DFT results

| formula | space group | case | method | remark | result | lab value |
|---|---|---|---|---|---|---|
| monoclinic KO₃Cl | - | neutral K vacancy, supercell size: 40 atoms | r2SCAN | - | calculated maximum gap around the Fermi energy 5.837 eV; calculated highest occupied to lowest unoccupied eigenvalue gap 0.000 eV | undoped KO3Cl (P21/m): band gap 8.0 eV (reflection and photoemission yield spectra) |
| K₃Ta₂NbO₉ | P4/mmm, tetragonal | neutral K vacancy (site 2 of 2), supercell size: 30 atoms | PBE | - | calculated maximum gap around the Fermi energy 1.566 eV; calculated highest occupied to lowest unoccupied eigenvalue gap 0.000 eV | - |
| SnSi5C6 | Cm | Ge substituting for Si (site 1 of 5), 1 in 10 | HSE06@PBE | - | calculated maximum gap around the Fermi energy 1.821 eV; calculated highest occupied to lowest unoccupied eigenvalue gap 1.821 eV | - |
| ordered Zr₀.₂₅Ti₀.₇₅O₂ | P2/m, monoclinic | - | r²SCAN0 | - | calculated maximum gap around the Fermi energy 4.559 eV; calculated highest occupied to lowest unoccupied eigenvalue gap 4.559 eV | - |
| Cd₂PI | P3m1, trigonal | - | PBE+D3 | doubtful: the k-mesh, or the interpolation on it, may be too coarse | calculated maximum gap around the Fermi energy 0.559 eV | - |
| ordered Hf₀.₅Zr₀.₅Se₂ | - | neutral antisite Hf on the Zr sublattice in a sheet, supercell size: 36 atoms | HSE06 | - | calculated maximum gap around the Fermi energy 1.080 eV; calculated highest occupied to lowest unoccupied eigenvalue gap 1.080 eV | - |
| Pb₃S₂Se | P3̄m1, trigonal | neutral Pb vacancy (next to 3 S and 3 Se), supercell size: 24 atoms | PBEsol | - | calculated maximum gap around the Fermi energy 0.230 eV; calculated highest occupied to lowest unoccupied eigenvalue gap 0.000 eV | - |
| Cd₂HgZnS₄ | P3m1, trigonal | Ag replacing Hg, substitution level 1/4 | HSE06 | - | calculated maximum gap around the Fermi energy 1.607 eV; calculated highest occupied to lowest unoccupied eigenvalue gap 0.000 eV | - |
| ordered AlP₀.₅As₀.₅ | Cm, monoclinic | neutral P vacancy (site 3 of 3), supercell size: 36 atoms | PBE | - | calculated maximum gap around the Fermi energy 0.899 eV; calculated highest occupied to lowest unoccupied eigenvalue gap 0.000 eV | - |
| ordered CdSe₀.₂Te₀.₈ | Cm, monoclinic | Zn replacing Cd (site 1 of 5), substitution level 1/15 | HSE06@PBE | - | calculated maximum gap around the Fermi energy 1.009 eV; calculated highest occupied to lowest unoccupied eigenvalue gap 1.009 eV | undoped CdSe0.2Te0.8 (alloy, F-43m): band gap 1.43 eV (photoluminescence) |
| BaPbZr₂O₆ | Amm2, orthorhombic | - | HSE06@PBE | - | calculated maximum gap around the Fermi energy 5.134 eV; calculated highest occupied to lowest unoccupied eigenvalue gap 5.134 eV | - |
| MgZnSnO4 | Imma | Bi substituting for Sn, 1 in 4 | PBEsol | - | calculated maximum gap around the Fermi energy 0.960 eV; calculated highest occupied to lowest unoccupied eigenvalue gap 0.000 eV | - |
| ordered InSe₀.₅S₀.₅ | - | Sb replacing Se in a sheet, substitution level 1/9 | r2SCAN | - | calculated maximum gap around the Fermi energy 1.725 eV; calculated highest occupied to lowest unoccupied eigenvalue gap 0.000 eV | - |
| Ga3Al2N5 | Cm | Si substituting for Al (site 1 of 2), 1 in 6 | r2SCAN | - | calculated maximum gap around the Fermi energy 3.173 eV; calculated highest occupied to lowest unoccupied eigenvalue gap 0.000 eV | Al0.4Ga0.6N (alloy, wurtzite, P63mc): band gap 4.22 eV (film, 295 K, optical transmission) |
| ScCu₂InO₄ | P3̄m1, trigonal | - | HSEsol | - | calculated maximum gap around the Fermi energy 2.055 eV; calculated highest occupied to lowest unoccupied eigenvalue gap 2.055 eV | - |
| ordered Ge₀.₃Si₀.₇ | Cm, monoclinic | C replacing Ge (site 2 of 2), substitution level 1/9 | HSE06@PBE | - | calculated maximum gap around the Fermi energy 1.095 eV; calculated highest occupied to lowest unoccupied eigenvalue gap 1.095 eV | Ge0.3Si0.7 (alloy, amorphous): optical gap 1.5 eV (film, hydrogenated (a-Si1-xGex:H)) |
| tungstenite (WS₂) | P6₃/mmc, hexagonal | Mo replacing W, +2.4% (0001) epitaxial strain, dopant fraction 1/8 | HSE06 | - | calculated maximum gap around the Fermi energy 1.235 eV; calculated highest occupied to lowest unoccupied eigenvalue gap 1.235 eV | WS2 (layered van der Waals crystal, P63/mmc): band gap 1.4 eV (300 K, ionic liquid-gated ambipolar transistor transfer curves) |
| CdMgW₂O₈ | P2, monoclinic | neutral native O interstitial, supercell size: 24 atoms | HSE06@PBE | - | calculated maximum gap around the Fermi energy 4.350 eV; calculated highest occupied to lowest unoccupied eigenvalue gap 4.350 eV | - |
| ZB InP | - | - | HSE06@PBE | - | calculated maximum gap around the Fermi energy 1.067 eV; calculated highest occupied to lowest unoccupied eigenvalue gap 1.067 eV | band gap 1.35 eV (300 K) |
| ordered In₁.₅Al₀.₅O₃ | R3, rhombohedral | - | HSE06@PBE | - | calculated maximum gap around the Fermi energy 3.052 eV; calculated highest occupied to lowest unoccupied eigenvalue gap 3.052 eV | - |
| ordered Ge₁.₅Si₁.₅N₄ | Imm2, orthorhombic | B replacing Ge (6-fold site), substitution level 1/6 | PBE0 | doubtful: the k-mesh, or the interpolation on it, may be too coarse | calculated maximum gap around the Fermi energy 2.164 eV; calculated highest occupied to lowest unoccupied eigenvalue gap 0.000 eV | - |
| SnSi4C5 | P3m1 | neutral C-on-Si antisite (site 2 of 4), 40-atom cell | HSE06 | - | calculated maximum gap around the Fermi energy 1.137 eV; calculated highest occupied to lowest unoccupied eigenvalue gap 1.137 eV | - |
| Li2PbMgP2O8 | P-3 | - | MS2 | - | calculated maximum gap around the Fermi energy 5.073 eV; calculated highest occupied to lowest unoccupied eigenvalue gap 5.073 eV | - |
| Sb₂Se₂Te | R3m, rhombohedral | biaxially strained by +3% in the (0001) plane | r²SCAN+rVV10 | - | calculated maximum gap around the Fermi energy 0.268 eV; calculated highest occupied to lowest unoccupied eigenvalue gap 0.268 eV | - |